First-principles data

PbRuO3 (space group Imma) by DFT (PBEsol) => density 9.801 g/cm³, mean distance to the nearest neighbour 2.090 Å, lattice constant a 5.543 Å, lattice constant b 7.726 Å, lattice constant c 5.638 Å, mean distance from the Pb site to its 5 nearest neighbours 2.496 Å [experiment: a = 5.57, b = 7.745, c = 5.662 Å (25 K, synchrotron X-ray and neutron powder diffraction, on the paper's own axes)]
anatase TiO2 (space group I41/amd), -1.5% biaxial strain in the (001) plane by LDA (VWN) => calculated smallest direct gap 2.488 eV [experiment: unstrained TiO2 (anatase, I41/amd): smallest direct gap = 3.98 eV (experiment quoted from earlier work)]
tetragonal AgInS2 by DFT (PBEsol) (remark: doubtful: the gap is so narrow that the bands may be inverted) => hole mass (harmonic mean over directions) 0.142 m_e
CoTi (space group Pm-3m), on the lattice of CoFe by r2SCAN+rVV10 => calculated band gap 0.00 eV [experiment: unstrained CoTi (Pm-3m): band gap = 0 eV (a metal, no gap)]
Cd5SSe4 (space group I-4m2) by PET-OMAD-S (machine-learned potential) => elastic constant C44 21.73 GPa, Poisson's ratio (Hill average) 0.371, longitudinal speed of sound in a polycrystal 3.634 km/s, transverse speed of sound in a polycrystal 1.648 km/s, elastic Debye temperature 183.4 K
CsLiSnN2 (space group P-4m2) by DFT (PBEsol) (remark: doubtful) => hole mass (harmonic mean over directions) 1.510 m_e
NbTi5O12 (space group C2/m) by PET-MAD-S 1.6 (machine-learned potential) => volume 10.6 Å³/atom
Ni3Cu7Sn3 (space group P63) by DFT (PBE) => magnetic moment 0.00 μB/atom
CaPb2Zr3O9 (space group Amm2) by DFT (PBE) => volume 14.9 Å³/atom
SbIn (space group C2/m) by DFT (PBEsol) => volume 26.1 Å³/atom [experiment: SbIn (F-43m): volume = 33.98 Å³/atom (diffraction)]
Heusler VNi2Sn (space group Fm-3m) by WC => calculated band gap 0.00 eV
NbN (space group Fm-3m) by DFT (PBE) (remark: without LO-TO splitting) => highest zone-center phonon 375 cm-1